{"formula": "c-boron nitride", "case": "(110) slab, 11.5 Å film", "xc": "HSE06@PBE", "theoretical minimum direct band gap [eV]": 4.532, "experiment": "BN (hexagonal (h-BN), P63/mmc): smallest direct gap 6.4 eV (film, 300 K, photocurrent spectroscopy)"}
{"formula": "wurtzite magnesium oxide", "sg": "P63mc", "case": "(11-20) slab, 8.3 Å film", "xc": "HSE06@PBE", "theoretical minimum direct band gap [eV]": 4.685, "experiment": "bulk MgO (Fm-3m): band gap 7.7 eV (direct, optical)"}
{"formula": "GaAl2AsSb2", "sg": "P3m1", "case": "(11-20) slab, 8.6 Å film", "xc": "r2SCAN", "theoretical minimum direct band gap [eV]": 1.425}
{"formula": "CdI2-type platinum dioxide", "case": "two-dimensional (2D) nanosheet, 4 layers", "xc": "LDA", "theoretical minimum direct band gap [eV]": 1.888}